Simulation summary

At the DFT (LDA) level, orthorhombic Mo3ReS8 (space group Pmm2, orthorhombic) shows an electronic density of states near the Fermi level (within about 0.4 eV) of 0.272 states/eV per atom.

At the hybrid DFT (HSE06) level, an atomically thin sheet of MoO6W (remark: doubtful) shows an electron affinity χ of 7.55 eV.

At the PET-OMAD-S (machine-learned potential) level, Ge3Si (space group P-6m2) (+2% uniaxial strain along [0001]) (remark: without LO-TO splitting) shows a top zone-centre optical mode of 427 1/cm.

At the revPBE level, a sheet of MoVS4 (+1.6% uniaxial strain in its plane, at right angles to a shortest lattice vector) shows a calculated electronic band gap of 0.00 eV.

According to PET-OMat-S (machine-learned potential), BeSc2P2Te (space group P-6m2) has an atomic volume of 24.2 Å^3/atom.

At the DFT-PBEsol level, trigonal Ge2PbSi (space group P3m1, trigonal) shows an electronic density of states near the Fermi level (within about 0.4 eV) of 0.178 states/eV per atom.

According to rev-vdW-DF2, PtReSe4 (space group P3m1) (at 1.5 GPa) has a net magnetization of 0.15 Bohr magnetons per atom.

According to MACE-MPA-0 (machine-learned potential), monoclinic Hf2O9Pb3Zr (space group Pm, monoclinic) (remark: without LO-TO splitting) has a top zone-centre optical mode of 732 1/cm.

At the HSE06@PBE level, an atomically thin sheet of MoSTe (+2% uniaxial strain along a shortest lattice vector) shows a calculated lowest direct bandgap of 1.767 eV.

According to DFT-PBEsol, tetragonal Co2RhTa (space group P4/mmm, tetragonal) has an electronic density of states near the Fermi level (within about 0.2 eV) of 0.848 states/eV per atom, a mean Fermi speed of 3.108 10⁵ m/s, a polarization-averaged intraband plasma energy of 4.643 eV, an in-plane Drude plasma frequency of 4.574 eV, a Drude plasma energy ħω_p along the c axis of 4.779 eV and an orientationally averaged ρλ figure of merit of 9.618 10⁻¹⁶ Ω m².

According to rev-vdW-DF2, cubic thallium hexafluorosilicate (space group Fm-3m, cubic) has a m_h* (harmonic average over directions) of 1.133 m0.

At the DFT-PBE level, trigonal Al2Ga3InN6 (space group P3m1, trigonal) shows a lattice parameter along the a axis of 3.243 Å, a c-axis length of 15.89 Å, a crystal density of 5.302 g cm⁻³, an average nearest-neighbor distance of 1.954 Å, a distance from nitrogen to the closest atom in its first coordination shell of 1.901 Å and a longest N–neighbour distance in the first coordination sphere of 2.203 Å.

At the SevenNet-0 (machine-learned potential) level, Ca2PbH6 (space group P-3m1) shows an atomic volume of 13.4 Å^3/atom.

According to PET-OMat-S (machine-learned potential), InGaNAs (space group R3m) (+2% biaxial strain in the (11-20) plane) has a strain energy per atom of 3.637 meV per atom and an avg. in-plane stress (+ = tension) of 1.371 GPa.

At the WC level, Cs2AuInBr6 (space group P4/mmm) shows an electronic density of states near the Fermi level (within about 0.2 eV) of 0.094 states/eV per atom.

At the SevenNet-0 (machine-learned potential) level, hexagonal lithium arsenide (space group P6/mmm, hexagonal) (remark: without LO-TO splitting) shows a top zone-centre optical mode of 451 1/cm.

At the DFT-PBE level, rhombohedral Au2InSb2Sn (space group R3m, rhombohedral) (+0.75% uniaxial strain along [0001]) shows an average transverse strain of -0.342 %.

At the DFT (r2SCAN) level, an atomically thin sheet of tellurium monoiodide (+1.5% biaxial strain in its plane) shows a valence band maximum below the vacuum level of 5.67 eV.

According to DFT-PBE, tetragonal ErNi4Ti3 (space group P4/mmm, tetragonal) has an atomic volume of 14.8 Å^3/atom.

At the optB88-vdW level, monoclinic MoNbS4 (space group Pm, monoclinic) shows an electronic density of states near the Fermi level (within about 0.2 eV) of 0.508 states/eV per atom.

At the MACE-MPA-0 (machine-learned potential) level, PbSe2O5 (space group P21/c) shows an atomic volume of 17.8 Å^3/atom. When it is measured, the volume is 15.58 Å³/atom (295 K, diffraction).

At the MACE-MPA-0 (machine-learned potential) level, cubic BaO6SrZr2 (space group Fm-3m, cubic) shows a lowest q = 0 optical phonon frequency ν_opt (minus sign if imaginary) of -139.8 1/cm.

At the DFT-PBE level, RuNi (space group P2/m) shows a calculated electronic band gap of 0.00 eV.

At the GFN1-xTB (tight binding) level, Ge (space group I4/mmm) shows an elastic stiffness coefficient c11 of 119.9 GPa, an elastic stiffness coefficient c12 of 50.72 GPa, an elastic stiffness coefficient c13 of 115.5 GPa, an elastic stiffness coefficient c33 of 137.7 GPa and an elastic stiffness coefficient c44 of -21.54 GPa.